Simulation summary

We ran r²SCAN on tetragonal Ti3Tc2Ag7 (P4/mmm) and found that its phonon-limited resistivity at 300 K along the most conductive direction (r2SCAN) is 11.89 μΩ-cm, its r2SCAN electrical resistivity anisotropy ratio (max/min) is 1.74, its phonon-limited resistivity at 77 K from the Ziman formula (r2SCAN) is 2.19 μΩ-cm, its phonon-limited temperature coefficient of resistivity α (r2SCAN, 300 K) is 0.365 % per K, its Drude momentum relaxation time at T = 300 K calculated with r²SCAN is 19.7 fs and its intraband plasma energy at the r2SCAN level is 4.24 eV. When hexagonal NbP2H (P6_3/mmc) is calculated with r2SCAN+rVV10, the computed energy gap is 0.20 eV. We ran r²SCAN on NaLiI2 (I-42d) and found that its maximum thickness-extensional electromechanical coupling k_t² is 4.5 %, its piezoelectric coefficient e33 along the direction of its maximum is 0.19 C/m2, its largest transverse piezoelectric stress coefficient e31,f of a film clamped in plane is 0.23 C/m2, its max. harvester FoM e31,f²/ε is 1.3 GPa and its hydrostatic piezoelectric coefficient dh is 0.0 pC/N. When S2O5 (P-1) (gap: G0W0) is calculated with the Bethe-Salpeter equation (on r2SCAN's bands, from G0W0's gap), the computed first bright exciton energy (based on the G0W0 gap) is 5.48 eV. When monoclinic AgNO3 (P2_1/m) is calculated with r2SCAN+rVV10, the density ρ is 4.82 g/cm^3, the formation energy ΔEcp relative to the most competing phases is 39 meV atom⁻¹ and the cohesive energy Ec is 3.60 eV atom⁻¹. When AgNO3 (orthorhombic, Pbca) is measured, the density is 4.35 g/cm³. When trigonal KBaCu2P2 (P-3m1) is calculated with r2SCAN+rVV10, the total magnetic moment per atom is 0.00 Bohr magnetons per atom. We ran r2SCAN+rVV10 on monoclinic CdGeP2S6 (Pc) and found that its ΔHf is -0.36 eV atom⁻¹. When tetragonal PdPb2 (I4/mcm) is calculated with r²SCAN, the solar absorption efficiency of a flat surface is 29 %, the −ε′/ε″ (532 nm) is 0.54, the reflectivity at 532 nm is 65 % and the visible light transmission (VLT) at 10 nm film thickness is 20 %. When orthorhombic Sr2PbO4 (Pbam) is calculated with HSE, the cell volume per atom is 15.6 Å³/atom. When it is measured, the volume is 15.47 Å³/atom (diffraction). We ran r2SCAN+rVV10 on tetragonal LaNi2GeP (I4mm) and found that its density ρ is 7.40 g/cm^3, its formation energy ΔEcp relative to the most competing phases is 32 meV atom⁻¹, its cohesive energy Ec is 5.24 eV atom⁻¹ and its total density of states (TDOS) at EF is 0.48 per eV per atom. When cotunnite (PbCl2) (Pnma) is calculated with r2SCAN+rVV10, the total (electronic + ionic) dielectric constant is 31.7. Measurements on it find a static permittivity of 33.5 (293 K, at 500 kHz). When orthorhombic Pd2Ga (Pnma) is calculated with r²SCAN, the cell volume per atom is 14.6 Å³/atom. In the lab, Pd2Ga (Pnma) shows a volume of 14.43 Å³/atom (295 K, diffraction).